Computed values

r2SCAN gives CuSb3Ti2 [P-4m2] (remark: the magnetic order is undecided) a largest local moment of 0.17 μ_B, a Js of 0.04 T, an absolute spin polarisation at the Fermi level of 15 % and a ferromagnetic stabilization energy relative to the lowest competing magnetic order of 0.0 meV per magnetic atom.
r2SCAN+rVV10 gives Li2S16Si4V7 [P1] an E_form of -1.12 eV atom⁻¹.
PBEsol, with HSE06's band energies predicts that MoSe2 [R3m] (carriers: electrons) has an absolute value of the Seebeck coefficient S at n = 10¹⁸ cm⁻³ (n-type, same model) of 440 μV/K and a HSE06 electron DOS effective mass of 1.15 m₀.
r2SCAN predicts that PbO [Cmcm] has a calculated energy band gap of 2.15 eV. Measurements on PbO (P4/nmm) find a band gap of 1.94 eV (an indirect gap, at 300 K, by optical absorption, on a single crystal).
r2SCAN+rVV10 gives AgRa6S5 [P-3m1] a modulus of rigidity of 18 GPa and a Young's modulus E of 47 GPa.
r2SCAN predicts that HfNbC2 [P4/nmm] has a K0 of 276 GPa.
r2SCAN predicts that NiPt3VW [Pmmn] has a largest local moment of 1.13 μ_B, a Js of 0.00 T, an absolute spin polarisation at the Fermi level of 0.00 % and a ferromagnetic stabilization energy relative to the lowest competing magnetic order of -62 meV per magnetic atom.
r2SCAN gives Sr3Al2N4 [Pnna] a calculated minimum direct band gap of 2.49 eV.